Calculated properties

BaIrPb in P4/nmm | DFT (r2SCAN) | volume: 30 Å³ per atom
ordered Hf0.5Zr0.5Ta3Ge2 in Amm2 | DFT (r2SCAN) | volume: 18 Å³ per atom
ordered PbS0.625Se0.375 in Cm, Cm order with 42% unlike pairs | DFT (r2SCAN) | volume: 28 Å³ per atom
BaMn2As2 in I4/mmm, -1% biaxial strain in the (100) plane | DFT (PBEsol) | volume: 21 Å³ per atom
gallium orthovanadate in Cmcm | hybrid DFT (HSE06) | volume: 12 Å³ per atom
PtSbSe in P3m1 | PET-OMAD-S (machine-learned potential) | volume: 22 Å³ per atom
SrCuMnGe2 in F222, F222 order | DFT (PBEsol) (remark: not the ground state) | volume: 18 Å³ per atom
Ni3Au2Zn3 in P-4m2, -1.5% uniaxial strain along [001] | DFT (r2SCAN) | volume: 13 Å³ per atom
In2ZnSiO4 in C2/m | PET-MAD-S 1.6 (machine-learned potential) | volume: 12 Å³ per atom
PbCdSe2 in P3m1, at 8 GPa | SevenNet-l3i5 (machine-learned potential) | volume: 29 Å³ per atom
Ga5Al3Bi8 in R3m | PET-OMAD-S (machine-learned potential) | volume: 32 Å³ per atom
Ag2Cu2O3 in I41/amd, at 6 GPa | DFT (r2SCAN) | volume: 13 Å³ per atom [expt.: Ag2Cu2O3 (I41/amd) at ambient pressure: volume = 13.22 Å³/atom (diffraction)]
La3Ru2Ge3 in C2/m | PET-OMAD-S (machine-learned potential) | volume: 23 Å³ per atom
CaMgPH in R-3m, -1% biaxial strain in the (0001) plane | DFT (PBEsol) | volume: 18 Å³ per atom
Hf6VSb2 in P-62m | DFT (PBEsol) | volume: 21 Å³ per atom
yttrium(III) fluoride in Pmmn | DFT (PBEsol) | volume: 11 Å³ per atom [expt.: YF3 (Pnma): volume = 11.95 Å³/atom (diffraction)]
Ag3Pd3InSb in Imm2, +1.2% biaxial strain in the (010) plane | PET-OMat-S (machine-learned potential) | volume: 18 Å³ per atom
Bi2Sn3As6 in R3m | DFT (PBEsol) | volume: 25 Å³ per atom
divanadium nitride in I41/amd | DFT (r2SCAN) | volume: 11 Å³ per atom
Pt2Cu3Au3 in Pm, Pm order with 33% unlike pairs | DFT (PBEsol) | volume: 15 Å³ per atom
Ge4SiC in P3m1, -1% biaxial strain in the (0001) plane | DFT (PBEsol) | volume: 18 Å³ per atom
Mg2NCl in R-3m | PET-OMat-S (machine-learned potential) | volume: 14 Å³ per atom
Ta5Pt in C2/m | HISS | volume: 17 Å³ per atom
Pb3Cu2O5 in Immm | DFT (PBEsol) | volume: 14 Å³ per atom
Y4BiSb3 in Cmmm | MACE-MPA-0 (machine-learned potential) | volume: 31 Å³ per atom
NaP3O8 in C2/m, -3% uniaxial strain along [001] | DFT (PBEsol) | volume: 11 Å³ per atom
Ru3Ga2B2 in Cmmm | PET-OMAD-S (machine-learned potential) | volume: 11 Å³ per atom
C8H6BrN in P-1 | r2SCAN+D3(BJ) | volume: 11 Å³ per atom [expt.: volume = 12.22 Å³/atom (296 K, diffraction)]
FeCo4Pt in P6/mmm | PET-OMat-S (machine-learned potential) | volume: 12 Å³ per atom
ordered In0.5Al0.5Sb0.25As0.75 in P3m1 | DFT (PBEsol) | volume: 27 Å³ per atom
PN2Cl5 in P1 | r2SCAN+D3(BJ) | volume: 26 Å³ per atom
LaNiAs in P63/mmc | rMS-RPBEl | volume: 20 Å³ per atom